Within DFT (PBEsol), Ba3NbFe2S9 in P-3m1, trigonal is found to have a V/N of 20.7 Å^3/atom. In experiments on unstrained CdTe (F-43m), the volume is 34.01 Å³/atom (diffraction). B1 CdTe (under uniaxial strain of +0.8% in the [001] direction) was studied in DFT (PBEsol), where its V/N equals 26.9 Å^3/atom.